First-principles data

With DFT-r2SCAN, we obtain for ThO2 in Fm-3m a mean atomic volume of 14.7 Å³/atom. As measured, it has a volume of 14.57 Å³/atom (diffraction).
With DFT-r2SCAN, we obtain for orthorhombic TbBS3 in Pna21 (remark: 4f levels left out) a computed band gap of 2.68 eV.
Calculations on orthorhombic intermetallic Ca6Zn2In in Immm with r²SCAN+rVV10 yield a computed band gap of 0.00 eV.
With derived from AMSET without the carriers' screening of phonons (r²SCAN's bands fitted to HSE06's, with spin-orbit coupling), and from the phonons' Boltzmann equation (r²SCAN+rVV10), we obtain for hexagonal Sr3SbBO3 in P63/mmc a peak p-type ZT at 900 K with the lattice thermal conductivity scaled from 300 K of 0.256.